According to optPBE-vdW, a cadmium-on-aluminum substitution in orthorhombic AlAgRuMo5 (space group Pmm2, #25) (1 in 4) (remark: doubtful: it includes the strain energy of another functional's geometry) has a substitution energy of 2.16 eV.

According to DFT-r2SCAN, neutral lanthanum on the platinum site (site 4 of 4) in rhombohedral Pt8La3Ca (space group R3m, #160) (48-atom cell) has a mean outward shift of the defect site's first shell of neighbours of 0.033 Å and a largest shift of a host atom of 0.204 Å.

According to DFT-r2SCAN, a hafnium-on-zirconium substitution in hexagonal IrV3Zr2 (space group P63/mmc, #194) (25% Hf) has a lattice constant a of 5.180 Å, a lattice constant c of 8.474 Å, a mean distance from the doped site to its 16 nearest neighbours of 3.067 Å and a change in volume per atom of -0.560 %.

At the DFT-r2SCAN level, GdPd2Si3 (space group P6/mmm) shows a longitudinal speed of sound in a polycrystal of 4.928 km/s, a transverse speed of sound in a polycrystal of 2.211 km/s and an elastic Debye temperature of 292.4 K.

According to DFT-r2SCAN, orthorhombic RhV (space group Cmmm, #65) has a formation energy of -0.44 eV/atom.

According to DFT-HSE06, trigonal ordered BaAl0.75In0.25SnH (space group P3m1, #156) has a volume of 24.9 Å³/atom.

At the DFT-HSE06 level, a tellurium-on-bismuth substitution in trigonal BiNa2Cs (space group P-3m1, #164) (1 in 8) shows a calculated gap between filled and empty levels of 0.000 eV.

According to DFT (LDA), the (11-20) Zr2CS MAX phase surface (5.1 Å film) (remark: doubtful: it includes the strain energy of another functional's geometry) has a surface energy of 2.63 J/m2.

At the r²SCAN+rVV10 level, neutral gallium on the scandium site (14-fold site) in rhombohedral Ga2ZnCoSc4 (space group R-3m, #166) (32-atom cell) shows a density of states within about 0.4 eV of the Fermi level of 0.450 states/eV per atom, a spin polarisation near the Fermi level of -1.32 %, a net spin moment of the cell of 2.674 μB and a largest spin moment on one atom of 1.709 μB.

At the DFT-PBEsol level, Cr substituting for Si in chalcopyrite MgSiAs2 (space group I-42d) (1 in 16) shows a calculated widest gap near the Fermi level of 0.609 eV and a calculated gap between filled and empty levels of 0.609 eV. Experiment gives undoped MgSiAs2 (I-42d) a band gap of 1.83 eV.

According to DFT-PBEsol, pyroxene CoSrGe2O6 has a net magnetic moment of 0.30 μB/atom.

At the MS0 level, a silicon-on-carbon substitution in rhombohedral Hf2CN (space group R3m, #160) (1 in 7) shows a density of states within about 0.4 eV of the Fermi level of 0.303 states/eV per atom.

According to HSE03, an yttrium-on-zirconium substitution (site 1 of 2) in orthorhombic ordered Hf0.25Zr0.75O2 (space group C222, #21) (1 in 12) (remark: doubtful: the run may have ended in a false, metastable or unconverged electronic or spin state) has a calculated widest gap near the Fermi level of 5.152 eV, a calculated gap between filled and empty levels of 0.000 eV and a largest spin moment on one atom of 0.156 μB.

According to DFT-r2SCAN, the (11-20) trigonal Sc2O surface (space group P-3m1, #164) (4.8 Å film) has a surface energy of 1.33 J/m2.

At the DFT-r2SCAN level, the (010) monoclinic ordered Ga0.2Al0.8P0.2As0.8 surface (space group Cm, #8) (8.0 Å film) shows an electron affinity of 4.07 eV.

At the HSE12 level, hexagonal BaSi2 (space group P6/mmm, #191) shows a density of states within about 0.4 eV of the Fermi level of 0.428 states/eV per atom.

According to TASK, the (010) orthorhombic Hf6CN5 surface (space group Cmmm, #65) (6.8 Å film) (remark: doubtful) has a work function of 1.15 eV.

At the DFT-PBEsol level, the (001) orthorhombic Mg2GeO4 surface (space group Fddd, #70) (10.8 Å film) shows an ionization energy of 6.77 eV.

According to DFT-HSE06, triclinic BiSn3Au3Sb2 (space group P1, #1) (remark: doubtful: it includes the strain energy of another functional's geometry) has a formation energy of 0.02 eV/atom.

At the DFT-r2SCAN level, cubic AuPtScMg (space group F-43m, #216) shows a lattice constant a of 6.540 Å, a density of 10.95 g/cm³, a mean distance to the nearest neighbour of 2.832 Å and a shortest distance between two atoms of 2.832 Å.

At the BEEF-vdW level, a bismuth-on-silver substitution in tetragonal AgCo2S4 (space group I41/amd, #141) (1 in 4) shows a density of states within about 0.4 eV of the Fermi level of 0.472 states/eV per atom.

According to HISS, an arsenic-on-oxygen substitution in orthorhombic LiRbO (space group Pnma, #62) (1 in 8) has a calculated gap between filled and empty levels of 1.478 eV, a net spin moment of the cell of 1 μB and a largest spin moment on one atom of 0.461 μB.

According to DFT-PBEsol, a neutral Pd-on-Cu antisite (next to 2 Cu and 10 Pd) in Pd13Cu3 (space group Amm2) (32-atom cell, Pd-rich) has a formation energy of 0.04 eV.

According to DFT-r2SCAN, cubic ordered Sr3Al0.5In0.5O (space group Fm-3m, #225) has a density of states within about 0.4 eV of the Fermi level of 0.648 states/eV per atom, a shear modulus (Hill average) of 21.40 GPa, a Young's modulus (Hill average) of 55.07 GPa, an energy of mixing from Sr3InO and Sr3AlO in the Pm-3m structure of 0.265 meV/atom, a Poisson's ratio (Hill average) of 0.287 and a longitudinal speed of sound in a polycrystal of 4.151 km/s.

According to sX-LDA, the (100) orthorhombic ordered In0.6Al0.4P0.6As0.4 surface (space group Imm2, #44) (6.1 Å film) has an ionization energy of 5.50 eV.

According to DFT-r2SCAN, the (010) orthorhombic FeSc3C4 surface (space group Immm, #71) (8.6 Å film) has a surface energy of 2.44 J/m2.

According to DFT (LDA), rhombohedral ordered AlP0.5Sb0.5 (space group R-3m, #166) has a density of states within about 0.4 eV of the Fermi level of 0.348 states/eV per atom.

At the PET-MAD-S 1.6 (machine-learned potential) level, a neutral boron interstitial in rhombohedral PtY8Se3S4 (space group R-3m, #166) (32-atom cell, from the pure elements) shows a formation energy of 2.32 eV.

At the AM05 level, orthorhombic SnGa3Co2 (space group Fmm2, #42) (remark: doubtful: it includes the strain energy of another functional's geometry) shows an energy of mixing from CoSn2 and CoGa2 in the I4/mcm structure of 57.07 meV/atom.

According to WC, neutral rhodium on the gold site (14-fold site) in rhombohedral Au3RhCa4 (space group R-3m, #166) (32-atom cell) has a density of states within about 0.4 eV of the Fermi level of 0.447 states/eV per atom.

According to HSE12s, beta-BiF3 has a calculated band gap of 6.20 eV.

According to DFT-r2SCAN, the (100) surface of Sc4TiN4 (space group I4/m) (7.0 Å film) has a mean distance to the nearest neighbour of 2.074 Å, a distance between the film's outermost nuclei of 6.315 Å and a shortest distance between two atoms of 1.963 Å.